DFT results

At the r2SCAN level, monoclinic CaVO2 (#12) shows a highest spin moment of any atom of 2.401 μ_B.

At the r2SCAN level, triclinic LiAg2NiO3 (#1) shows a highest spin moment of any atom of 0.740 μ_B.

According to vdW-DF2, orthorhombic ordered Hf2Fe2CuRhAl0.5In1.5 (#42) (+1% biaxial strain in the (001) plane) (remark: doubtful) has a highest spin moment of any atom of 0.987 μ_B.

At the HSE06 level, tetragonal MnBr2 (#125) (remark: doubtful: differences from other cells or methods may come from unequal k-meshes, smearings or other settings) shows a highest spin moment of any atom of 4.727 μ_B. Experimentally, MnBr2 (trigonal, P-3m1) has an ordered moment of 5 μB (for Mn, 1.35 K).

According to HSE06, hexagonal Y3CoInS7 (#173) (remark: doubtful: the run may have ended in a false, metastable or unconverged electronic or spin state) has a highest spin moment of any atom of 1.182 μ_B.

At the HSE06 level, trigonal TiMnTe4 (#164) (+3% biaxial strain in the (0001) plane) shows a highest spin moment of any atom of 3.879 μ_B.

At the HSE06 level, monoclinic LiY2RuO6 (#12) (at 5 GPa) shows a highest spin moment of any atom of 2.144 μ_B.

According to DD-r2SCANH, cubic Cs2KMoBr6 (#225) has a highest spin moment of any atom of 2.597 μ_B.

According to r2SCAN+D3(BJ), monoclinic OsHBr2Cl4 (#12) (-3% biaxial strain in the (100) plane, other dimensions held) has a highest spin moment of any atom of 1.987 μ_B, an E_strained − E_unstrained of 6.163 meV per atom and an average in-plane stress (σ_xx + σ_yy)/2 (tensile > 0) of -1.341 GPa.

According to WC, trigonal RbCrVCl6 (#163) (+0.5% biaxial strain in the (0001) plane) has a highest spin moment of any atom of 3.017 μ_B.

At the MGGAC level, monoclinic NiAl2S4 (#12) shows a highest spin moment of any atom of 1.450 μ_B.

According to HLE17, rhombohedral ordered Mg0.5Hg0.5MnTe2 (#160) (remark: not the ground state) has a highest spin moment of any atom of 4.536 μ_B.

At the r2SCAN+rVV10 level, monoclinic VOCl2 (#12) shows a highest spin moment of any atom of 1.077 μ_B.

At the HSE06 level, Ca2RuBiO6 (Fm-3m) shows a highest spin moment of any atom of 2.237 μ_B.

At the PBEsol level, rhombohedral RbCeS2 (#166) (+4.5% shear strain between [11-20] and [0001]) shows a highest spin moment of any atom of 0.913 μ_B, an E_strained − E_unstrained of 4.443 meV per atom and a shearing stress (τ) of 1.110 GPa.

According to PBEsol, BaCo2F6 (P-31m) has a highest spin moment of any atom of 2.621 μ_B.

According to r2SCAN, trigonal CrCdO6I (#163) (spins alternating (0001) planes) has a highest spin moment of any atom of 2.804 μ_B and a total energy with respect to the ferromagnetically initialized calculation of -0.11 meV per Cr atom.

At the HSE06 level, AgMnSe2 (R3m) shows a highest spin moment of any atom of 4.145 μ_B.

At the r2SCAN level, triclinic C10H10FeN4O10 (#2) (at 1.5 GPa) shows a highest spin moment of any atom of 3.559 μ_B.

According to LDA, tetragonal HgCoC4N4Se4 (#82) (-0.8% biaxial strain in the (001) plane) has a highest spin moment of any atom of 2.373 μ_B.

At the TASK level, tetragonal EuCuSF (#129) (+2% uniaxial strain along [001]) shows a highest spin moment of any atom of 6.582 μ_B.

At the TPSSh level, triclinic FeSCl7 (#1) shows a highest spin moment of any atom of 3.871 μ_B.

At the PBEsol level, CrPSiO (Pmc21) (spins up-down-up-down) shows a highest spin moment of any atom of 3.544 μ_B.

At the HSE06 level, monoclinic Au2Co2TeO6 (#12) (on the lattice of Ag2Co2TeO6) shows a highest spin moment of any atom of 2.708 μ_B.

At the M06-SX level, α-Fe2O3 shows a highest spin moment of any atom of 4.326 μ_B. Measurements on Fe2O3 (R-3c) find an ordered moment of 5 μB (α, corundum, for Fe).

At the HSE06 level, CdI2-type FeBr2 (P-3m1) (spins parallel) shows a highest spin moment of any atom of 3.671 μ_B. As measured, FeBr2 (CdI2-type, P-3m1) has an ordered moment of 4.4 μB (for Fe).

According to TM, cubic Sr2LuFeO6 (#225) (+2% biaxial strain in the (001) plane, other dimensions held) (remark: not the ground state) has a highest spin moment of any atom of 2.369 μ_B.

According to HSE06, monoclinic H8Ni3P2O12 (#14) has a highest spin moment of any atom of 1.773 μ_B.

At the r2SCAN level, Ba3NiO4 (R-3c) (+1% biaxial strain in the (0001) plane) shows a highest spin moment of any atom of 1.311 μ_B.

At the HSE06+D3(BJ) level, trigonal Ce2GeCl2 (#164) (at 4 GPa) shows a highest spin moment of any atom of 0.977 μ_B.

At the HSE12s level, rhombohedral VMoF6 (#148) shows a highest spin moment of any atom of 2.630 μ_B.

According to HSE06, trigonal KCdCrBr6 (#149) (+1% biaxial strain in the (0001) plane, other dimensions held) has a highest spin moment of any atom of 3.062 μ_B, an E_strained − E_unstrained of 1.014 meV per atom and an average in-plane stress (σ_xx + σ_yy)/2 (tensile > 0) of 0.498 GPa.